Sc2O3 [R-3c], +1% uniaxial strain along [0001] by PBEsol → lattice constant a 5.309 Å, lattice constant c 14.30 Å, density 3.937 g/cm³, mean distance to the nearest neighbour 2.061 Å, shortest distance from Sc to its first shell of neighbours 2.061 Å, longest distance from Sc to its first shell of neighbours 2.192 Å; vs observed: unstrained Sc2O3 (Ia-3): density = 3.88 g/cm³
RbLiF2 [C2/c], +1.6% uniaxial strain along [100] by HSE06@PBE → theoretical band gap 8.6 eV
KGaF4 [I-4m2] by r²SCAN → volume 16 Å³ per atom; vs observed: KGaF4 (Pnma): volume = 14.56 Å³/atom (diffraction)
breithauptite (NiSb), initial symmetry P63/mmc by LDA → volume 16 Å³ per atom; vs observed: volume = 17.22 Å³/atom (diffraction)
SnGeSi<sub>4</sub> [Imm2] by GFN1-xTB (tight binding) → shear modulus (Hill average) 33.15 GPa, Young's modulus (Hill average) 87.14 GPa
Y<sub>2</sub>CdZrO<sub>6</sub> [P2<sub>1</sub>/c] by PBE → volume 14 Å³ per atom
WCl<sub>2</sub>Br<sub>2</sub> [Cm], under an applied pressure of 3 GPa by vdW-DF2 → volume 25 Å³ per atom
SmS [Fm-3m] by WC → magnetic moment 2.9 μB per atom
Ge<sub>5</sub>Si [P3m1], (11-20)-plane biaxial strain: +2.25%, cell clamped out of plane by PBEsol → energy relative to the unstrained cell 11.84 meV/atom, mean in-plane stress, positive in tension 3.541 GPa
TiCoCu<sub>2</sub> [P4mm], under an applied pressure of 6 GPa by r²SCAN → density of states at the Fermi level 0.431 states/eV per atom
HfSnS<sub>2</sub>Se<sub>2</sub> [P3m1] by r2SCAN+D3(BJ) → volume 24 Å³ per atom
NaEuCd<sub>2</sub> [P4/mmm] by PBE → density of states at the Fermi level 0.894 states/eV per atom, spin polarisation near the Fermi level 10.53 %, largest spin moment on one atom 6.624 μB